DFT results

GeBiSbTe4, free-standing 2D crystal, -2% biaxial strain in its plane / DFT-HSE06 (remark: doubtful) / electron affinity: 3.99 eV
Sc3InGa2N6 (C2/m), C2/m order with 40% unlike pairs / DFT-r2SCAN / density: 5.949 g/cm³ / mean distance to the nearest neighbour: 2.183 Å
Li2Cr3TeO8 (R-3m) / revTPSS / largest spin moment on one atom: 2.708 μB
TaWCo<sub>6</sub> (P-6m2) / MACE-MPA-0 (machine-learned potential) (remark: without LO-TO splitting) / highest zone-center phonon frequency: 266 cm⁻¹
Li<sub>2</sub>BiAsF<sub>12</sub> (P-1), -0.8% (001) biaxial strain / DFT-PBE / volume: 14.1 Å³ per atom
Ba<sub>2</sub>ZrTiO<sub>6</sub> (Fm-3m) / DFT-PBEsol / lattice constant a: 8.142 Å / density: 6.273 g/cm³ / mean distance to the nearest neighbour: 2.169 Å / shortest distance from Ti to its first shell of neighbours: 1.976 Å / longest distance from Ti to its first shell of neighbours: 1.976 Å
rutile titanium dioxide, uniaxially strained by +2.4% along [001] / PET-OMAD-S (machine-learned potential) / volume: 10.4 Å³ per atom [measured: unstrained TiO2 (P42/mnm): volume 10.41 Å³/atom (diffraction)]
Ga<sub>2</sub>NAs (R3m), uniaxially strained by +0.75% along [1-100] / DFT-PBE / mean transverse strain: -0.202 %
TiCo (P4/nmm) / r2SCAN+rVV10 / net magnetic moment: 0.63 μB per atom
Ca<sub>2</sub>CrO<sub>2</sub>Cl<sub>2</sub> (I4/mmm) / DFT-PBEsol (remark: not the ground state) / hole mass (harmonic mean over directions): 1.780 m_e
PdNi (P-3m1), -2% (0001) biaxial strain / DFT-r2SCAN / net magnetic moment: 0.51 μB per atom
ScTlSe2 (R-3m), -2.4% uniaxial strain along [0001] / DFT-r2SCAN / energy relative to the unstrained cell: 3.485 meV/atom / uniaxial stress, positive in tension: -1.712 GPa